compound; space group; system; functional; remark; result; measured
Sc4Hf12N15F; Im-3m, no. 229; non-spin-polarized; r2SCAN; -; formation enthalpy -1.96 eV/atom; -
CsAlO2; Fd-3m; -; G0W0 with the Bethe-Salpeter equation (from r²SCAN); -; "calculated optical band gap (G0W0-BSE) 6.76 eV; energy of the lowest-lying direct excitonic state at the G₀W₀+BSE level 6.77 eV; calculated E_b of the optical-gap exciton 0.65 eV"; -
Pu8P4HCl8; R3m, no. 160; -; r²SCAN+rVV10; -; calculated bandgap energy 0.00 eV; -
MgGa2SiN4; Pmn21, no. 31; -; derived from HSE06, and from the study of self-trapping (r²SCAN+rVV10, with the carrier's self-interaction removed), with any spin-orbit correction; -; calculated separation of the self-trapped hole level from the CBM (any SOC correction included in the gap) 3.79 eV; -
spinel Y2ZnSe4; -; -; HSE06; -; calculated bandgap energy 1.06 eV; -
RuSi4P4; P1; (101) surface; r2SCAN; may be polar; surface energy σ 1.49 J m⁻²; -
La6Sn3O2; I4/mmm, no. 139; -; r²SCAN+rVV10; -; "particle elongation (Gibbs–Wulff construction) 1; degree of flatness of the equilibrium particle shape 1.326; Wulff area fraction of the main facet family 33 %; average surface energy of the equilibrium crystal shape 0.88 J m⁻²; formation energy E_f of 5 nm NPs -1.518 eV/atom; equilibrium morphology sphericity 0.92"; -
lithium calcium orthosilicate(001) slab; I-42m, no. 121; -; HSE06, as a correction to r²SCAN; -; "electron affinity χ calculated with HSE06 -1.27 eV; IP (HSE06, most stable facet) 5.95 eV"; -
RuIn7Ga8Sb16; I-42m, no. 121; -; r²SCAN+rVV10; -; magnetic moment per atom 0.03 μB per atom; -
BaPtAl6; P4/mmm; -; r2SCAN; -; formation enthalpy -0.54 eV/atom; -
Pt5PbSi; P4/mmm, no. 123; -; r2SCAN; -; "modulus of rigidity 59 GPa; tensile modulus 162 GPa"; -
GaNbO3; C2/m, no. 12; -; a calculation of effective masses (r²SCAN on HSE06's structure, without spin-orbit coupling); -; "m*_DOS,e 1.66 m₀; density of states effective mass of holes m_dh 7.35 m₀; average effective mass of holes 2.56 m₀; minimum energy separation to the next conduction band for states near the CBM 0.20 eV; effective electron mass m_n* in the direction of lowest mass 0.79 m₀; maximum directional electron effective mass 4.42 m₀"; -
Sc2Rh6P; Fm-3m, no. 225; point defect Cl(i); r2SCAN; -; "Cl binding energy (one added atom) -2.41 eV; volume occupied by a single inserted Cl atom 18.3 Å3; M_tot(host cell + one Cl atom) − M_tot(host cell) 0.00 Bohr magnetons"; -
Al2GeTe; I-42d; -; HSE06; -; "p-type Fermi surface complexity factor calculated with the HSE06 hybrid functional 0.8; smallest eigenvalue of the HSE06 hole effective mass tensor 0.40 m₀; HSE06 hole effective mass along the heaviest direction 0.59 m₀; minimum vertical separation between the two highest valence bands near the VBM (HSE06) 0.08 eV; assured hole Fermi surface complexity factor (HSE06) 0.8; assured hole DOS mass m_dh calculated with the HSE06 hybrid functional 0.39 m₀"; -
CrFe3As4; Pm; -; r2SCAN; -; "site magnetic moment (max.) 2.58 Bohr magnetons; J_s 0.00 T; absolute DOS spin polarization at E_F 0.00 %; energy change from FM to the most stable non-FM ordering -41 meV per magnetic atom"; -
Hf3Zr6N; Cmc21; (100) surface; r2SCAN; -; surface energy σ 1.80 J m⁻²; -
LaMnSb3; Pbcm, no. 57; -; r²SCAN+rVV10; -; mean atomic volume 26.0 Å³ per atom; -
silicon monoarsenide; P63/mmc, no. 194; -; r²SCAN+rVV10; -; minimum site-exchange energy of two unlike atoms 1.53 eV; -
RbZn4P3; P4/mmm, no. 123; -; the study of doping limits (r²SCAN, against HSE06's band edges); -; "depth of the n-type pinning level below the bottom of the conduction band -0.12 eV; E_F − E_V at the p-type doping limit -0.40 eV"; -
PdAsS; P213, no. 198; point defect V(As) (q = 0), arsenic chemical potential at its upper limit; r2SCAN; -; defect formation enthalpy ΔH_f 1.59 eV; -
rock-salt YN; Fm-3m; -; r²SCANh; -; mean atomic volume 14.6 Å³ per atom; volume 14.50 Å³/atom (diffraction)
LiLa(CN2)2; P21/m; (001) surface; r2SCAN; -; surface energy σ 0.44 J m⁻²; -
CuRuO4; Cmmm, no. 65; -; r²SCAN+rVV10; -; "modulus of rigidity 88 GPa; tensile modulus 232 GPa"; -
Cs4AuCl; P2/m, no. 10; -; r²SCAN+rVV10; -; bulk modulus 5 GPa; -